ordered Mg2PbSe2.5S0.5 (C2/m); PBE0+SOC; computed energy gap 1.86 eV
ordered Sc0.25In0.25Al0.5N (P-4m2), at p = 7.5 GPa; DFT (LDA); computed energy gap 2.13 eV
YNbO4 (P2/c); r²SCAN+D3(BJ); computed energy gap 3.89 eV [experiment: YNbO4 (monoclinic fergusonite, C2/c): band gap 4.56 eV (powder, 300 K, diffuse reflectance)]
CuScS2 (I-42d), sheared by +1.12% between the [001] and [110] axes; DFT-HSE06; computed energy gap 2.19 eV [experiment: unstrained CuScS2 (P3m1): band gap 2.05 eV (powder, diffuse reflection spectroscopy)]
defect chalcopyrite CdAl2Te4 (I-4); vdW-DF-cx; computed energy gap 1.76 eV
CuAlSeS (Cm); DFT-HSE06 (remark: doubtful); computed energy gap 0.38 eV
CdSe (I4/m); optB86b-vdW; computed energy gap 0.63 eV [experiment: CdSe (phase not stated): band gap 1.74 eV (bulk material)]
Co2CuAl (I4/mmm); DFT-HSE06 (remark: doubtful: the cell isn't fully relaxed); computed energy gap 0.00 eV
ordered RbSrAs0.5Sb0.5 (P4mm), in the Rb2Ca2AsSb lattice; PBEsol+D3(BJ); computed energy gap 1.36 eV
CsAuZrF6 (C2), in the CsInZrF6 lattice; DFT-HSE06; computed energy gap 3.65 eV
LaCu4Ga (Cmmm); DFT-r2SCAN; computed energy gap 0.00 eV
ordered Mg0.25Cd0.75Se0.5Te0.5 (Amm2); DFT-PBEsol; computed energy gap 0.74 eV
Ru3Zn (P-6m2); HISS; computed energy gap 0.00 eV
CaTl2I4 (C2/m), -1.2% uniaxial strain along [010]; DFT-PBEsol; computed energy gap 2.29 eV
Cd4SeTe3 (I-42m); r²SCAN+D3(BJ)-ATM; computed energy gap 1.11 eV
KAu2PSe4 (I222), at 6 GPa; evGW0@r²SCAN; computed energy gap 0.81 eV
ordered Mg0.5Zn0.5O (P4/nmm), at p = 8 GPa; r²SCAN0; computed energy gap 5.30 eV [experiment: Mg0.5Zn0.5O (alloy): band gap 4.5 eV (film)]
LaInAlGe2 (P3m1), in the SrInAlGe2 lattice; WC; computed energy gap 0.00 eV
TaRu7 (P-6m2); DFT-HSE06; computed energy gap 0.00 eV
InN, (10-10) in-plane biaxial strain of -4.5%, no out-of-plane cell relaxation; PBE0; computed energy gap 1.59 eV [experiment: unstrained InN (P63mc): band gap 0.7 eV (photoluminescence)]
ordered In0.75Al0.25Sb0.5As0.5 (C2), at p = 0.5 GPa; optB86b-vdW (remark: doubtful: the gap is so narrow that the bands may be crossed or inverted); computed energy gap 0.04 eV
Al6PAs4Sb (P3m1); DFT-r2SCAN; computed energy gap 0.91 eV
WIrNiSi3 (Pmm2); DFT-HSE06; computed energy gap 0.00 eV
ordered Sc0.25In0.25Ga0.5N (P3m1); DFT-HSE06; computed energy gap 2.22 eV
rhombohedral perovskite LaAlO3; r²SCAN50+SOC; computed energy gap 8.58 eV [experiment: band gap 5.6 eV (single crystal, optical measurement)]
Ta3Mo (P2/m); AM05; computed energy gap 0.00 eV
SrZrO3 (Imma); DFT-r2SCAN; computed energy gap 4.15 eV
AgTaCu2 (P-6m2); rev-vdW-DF2; computed energy gap 0.00 eV
Zn3InAl (P6_3mc); DFT-HSE06; computed energy gap 0.00 eV
PdNi2Sn4 (R-3m), at 4 GPa; HSE12; computed energy gap 0.00 eV
CaAl2O4 (P21/m), +1.6% biaxial strain in the (001) plane; DFT-r2SCAN; computed energy gap 5.86 eV
antiperovskite Cr3GaN (Pm-3m); DFT (LDA); computed energy gap 0.00 eV